Calculated properties

When Pb2NbO2(SeO3)2Cl in P21 is calculated with DFT-HSE06, the lattice constant a is 8.875 Å, the lattice constant b is 5.448 Å, the lattice constant c is 10.870 Å and the cell angle β is 113.01 degrees. We ran r2SCANh on Mn2SiO4 in Pnma and found that its spin moment of Mn is 4.25 μB. Experiment gives it an ordered moment of 5 μB (orthorhombic, for Mn, 4.2 K). We ran r2SCANh on Cr₂O₄Zn in No. 227 (structure from r2SCAN with a Hubbard U correction) and found that its calculated band gap is 4.02 eV. We ran optB86b-vdW on titanite-type CaO₅Si₂ in No. 15 and found that its lattice constant a is 6.363 Å, its lattice constant b is 8.434 Å, its lattice constant c is 6.581 Å and its cell angle β is 113.17 degrees. Measurements on it find a = 6.342 Å (single crystal, single-crystal X-ray diffraction at room pressure, on the paper's own axes).